Simulation summary

## MgCdZnO$_3$ (space group P3m1)
MACE-MPA-0 (machine-learned potential) results
cell volume per atom: 13.8 Å3/atom

## LuTaN$_2$O (space group Pmc2$_1$)
hybrid DFT (HSE06) results
calculated density: 10.73 g/cm3
average nearest-neighbour interatomic distance: 2.019 Å
cell length a: 3.912 Å
cell parameter along the b axis: 5.554 Å
c-axis lattice parameter: 5.698 Å
average distance from the Lu site to its 6 nearest neighbors: 2.399 Å

## ZrZnSn2 (space group P4/mmm), at 1.5 GPa
MS2 results
computed band gap: 0.00 eV

## BaPdIn (space group P$\bar{6}$m2)
SG4 results
cell volume per atom: 28.9 Å3/atom

## zinc blende ScN (space group F$\bar{4}$3m)
DFT (PBEsol) results
cell volume per atom: 14.2 Å3/atom
lab value: ScN (Fm-3m): volume = 10.94 Å³/atom (diffraction)

## LiLuPtSn (space group F$\bar{4}$3m)
SG4 results
lowest q = 0 optical phonon frequency ν$_{opt}$ (minus sign if imaginary): 126.8 cm^-1
one-third of the trace of the high-frequency dielectric tensor: 18.84
direction-averaged n(0): 4.341
optical birefringence (extraordinary minus ordinary): 0.000

## CdSnSSe (space group R$\bar{3}$m)
HSE03 results
cell volume per atom: 23.9 Å3/atom

## IrRh (space group P-6m2)
DFT (PBEsol) results
remark: without LO-TO splitting
top zone-centre optical mode: 231 cm^-1

## MgGa$_2$SiN$_4$ (space group Pmm2)
HISS results
cell volume per atom: 10.8 Å3/atom

## Ni$_3$O$_8$ (space group R$\bar{3}$)
hybrid DFT (HSE06) results
remark: not the ground state
electronic DOS in a window of about ±0.4 eV centered on the Fermi energy: 0.160 states/eV per atom
spin polarization ratio near the Fermi energy: 100 %
max. atomic spin moment m$_s$: 1.646 Bohr magnetons

## BaAl$_2$Te$_4$ (space group I422)
DFT (PBEsol) results
compression modulus: 26 GPa

## SnGe$_{12}$Si$_3$ (space group P3m1), ε$_{biax}$ = +3% in the (0001) plane
PET-MAD-S 1.6 (machine-learned potential) results
remark: without LO-TO splitting
top zone-centre optical mode: 389 cm^-1